{"formula": "Zr2CoSb", "sg": "P2_1/m, #11", "xc": "optPBE-vdW", "volume per atom [Å3/atom]": 20.1}
{"formula": "IrNiAg2Al6", "sg": "Amm2, #38", "xc": "r²SCAN", "volume per atom [Å3/atom]": 14.7}
{"formula": "NbP2", "sg": "C2/m", "case": "-3% biaxial strain in the (010) plane", "xc": "SG4", "volume per atom [Å3/atom]": 14.9}
{"formula": "fluorite-type iron disilicide", "xc": "PET-OMat-S (machine-learned potential)", "volume per atom [Å3/atom]": 13.1, "experiment": "FeSi2 (P4/mmm): volume = 12.47 Å³/atom (diffraction)"}
{"formula": "Mn2PtPdNi2", "sg": "P4/mmm", "xc": "vdW-DF-cx", "magnetic moment [μB/atom]": 1.50}
{"formula": "ordered NiGe0.5Si0.5", "sg": "P4/nmm, #129", "case": "+3% biaxial strain in the (001) plane, other dimensions held", "xc": "LDA", "remark": "doubtful", "DOS near E_F (about ±0.2 eV) [states/eV per atom]": 0.330}
{"formula": "Ir5Au", "sg": "Cmmm, #65", "case": "+1% biaxial strain in the (100) plane", "xc": "PBEsol", "volume per atom [Å3/atom]": 14.7}
{"formula": "Ba2NiI", "sg": "P2_1/m, #11", "xc": "PET-OMat-S (machine-learned potential)", "remark": "without LO-TO splitting", "highest phonon wavenumber at q = 0 (without LO–TO splitting) [cm⁻¹]": 196}
{"formula": "Ir3AgCu4", "sg": "Cm, #8", "case": "-0.5% biaxial strain in the (001) plane", "xc": "HSE06", "theoretical electronic band gap [eV]": 0.00}
{"formula": "ordered Ga0.25Al0.75P0.5As0.5", "sg": "C2, #5", "xc": "r²SCAN", "relative energy vs. Amm2 ordering [meV/atom]": -0.037}
{"formula": "WCl6", "sg": "R-3", "case": "at 1.5 GPa", "xc": "HSE06+D3", "theoretical lowest direct band-gap energy E_dir [eV]": 2.628}
{"formula": "CrNi6Sb", "sg": "P4/mmm", "xc": "PBEsol", "magnetic moment [μB/atom]": 0.29}
{"formula": "SrZnSn", "sg": "P-6m2, #187", "xc": "MACE-MPA-0 (machine-learned potential)", "elastic constant C44 [GPa]": 22.64, "Poisson's ratio from the Hill-averaged bulk and shear moduli": 0.227, "longitudinal sound speed in the polycrystalline material [km/s]": 3.674, "speed of sound (shear waves, polycrystal) [km/s]": 2.183, "Θ_D (elastic) [K]": 233.8}
{"formula": "ThOF2 (thorium oxydifluoride)", "sg": "Pmmn, #59", "xc": "r²SCAN", "remark": "doubtful", "electron effective mass m* [m₀]": 2.89}
{"formula": "perovskite YGaO3", "xc": "r²SCAN", "enthalpy of formation [eV per atom]": -3.05}
{"formula": "ordered BiSbS0.5Te2.5", "sg": "P2/m, #10", "case": "+0.5% biaxial strain in the (001) plane", "xc": "B1WC", "theoretical lowest direct band-gap energy E_dir [eV]": 0.586}
{"formula": "Sr2LuFeO6", "sg": "Fm-3m, #225", "case": "-1% biaxial strain in the (001) plane", "xc": "HSE06", "remark": "not the ground state", "magnetic moment [μB/atom]": 0.30}
{"formula": "rutile-type ruthenium(IV) oxide", "xc": "GFN1-xTB (tight binding)", "volume per atom [Å3/atom]": 10.6, "experiment": "volume = 10.46 Å³/atom (diffraction)"}
{"formula": "Cr3Nb7", "sg": "C2/m, #12", "xc": "HSE06", "theoretical electronic band gap [eV]": 0.00}
{"formula": "Ba2FeTaO6 (barium iron tantalate)", "sg": "P4/mmm, #123", "case": "+1.6% biaxial strain in the (001) plane", "xc": "r²SCAN", "remark": "not the ground state", "magnetic moment [μB/atom]": 0.49}
{"formula": "Ta3Sn", "sg": "Pm-3n, #223", "case": "at 6 GPa", "xc": "LAK", "theoretical electronic band gap [eV]": 0.00, "experiment": "Ta3Sn (A15, Pm-3n) at ambient pressure: band gap = 0 eV (a metal, no gap)"}
{"formula": "Sn4SiCGe4", "sg": "P1, #1", "xc": "r²SCAN", "length of lattice vector a [Å]": 5.785, "cell length b [Å]": 6.989, "c [Å]": 7.065, "ρ [g cm⁻³]": 5.593, "avg. NN distance r_NN [Å]": 2.307, "smallest first-neighbour distance of carbon [Å]": 1.899}
{"formula": "SrRh2Se6", "sg": "P-31m", "xc": "r²SCAN-L", "enthalpy of formation [eV per atom]": -0.60}
{"formula": "Cs2K2ZnBi2", "sg": "R-3m, #166", "xc": "PBEsol", "elastic constant C33 [GPa]": 28.91, "elastic constant C44 [GPa]": 3.48, "Poisson's ratio from the Hill-averaged bulk and shear moduli": 0.279, "longitudinal sound speed in the polycrystalline material [km/s]": 2.109, "speed of sound (shear waves, polycrystal) [km/s]": 1.167, "Θ_D (elastic) [K]": 106.9}